Bi2Te2Se (R-3m): theory against experiment

Band gap. Calculations give 0.32 eV with HSEsol, 0.00 eV with DFT (LDA), 0.24 eV with DFT (r2SCAN), 0.00 eV with LDA (VWN), 0.00 eV with DFT-PBE, 0.39 eV with HSE06+D3, 0.16 eV with vdW-DF-cx, 0.38 eV with hybrid DFT (HSE06), 0.26 eV with r2SCAN+D3(BJ), 0.46 eV with LAK, 0.00 eV with WC, 0.00 eV with rev-vdW-DF2, 0.24 eV with r2SCAN+rVV10 and 0.32 eV with GLLB-SC. Experiment gives 0.3 eV (n-type), 0.29 eV (maximum of Bi2Te3-Bi2Se3 alloy series, near this composition), 0.28 eV (kawazulite, rhombohedral tetradymite-type, 295 K, infrared transmission) and 0.26 eV (tetradymite, rhombohedral, powder, 300 K, diffuse reflectance FT-IR).

Formation energy. Calculations give -0.305 eV/atom with PBE+D3(BJ), -0.318 eV/atom with SevenNet-l3i5+D3(BJ) (machine-learned potential), -0.364 eV/atom with PET-MAD-S 1.6+D3(BJ) (machine-learned potential), -0.331 eV/atom with HSE06+D3, -0.276 eV/atom with DFT (LDA) and -0.328 eV/atom with vdW-DF-cx. In the lab it is -112 kJ/mol, or -0.232 eV/atom (formation enthalpy) and -102 kJ/mol, or -0.211 eV per atom (formation enthalpy, at 298 K, by electromotive force measurements).

Highest zone-center phonon (calculated without LO-TO splitting). Calculations give 152.8 cm⁻¹ with DFT (LDA), 163 cm⁻¹ with HSE06+D3, 145.8 cm⁻¹ with SevenNet-0+D3(BJ) (machine-learned potential), 178.5 cm⁻¹ with GFN1-xTB (tight binding) and 149.5 cm⁻¹ with PBE+D3(BJ). Experiment gives 154.7 cm⁻¹ (4 K, Raman scattering), 154.6 cm⁻¹ (ordered tetradymite, quintuple layers Te-Bi-Se-Bi-Te, single crystal, 10 K, Raman scattering) and 157.7 cm⁻¹ (8 K, Raman scattering).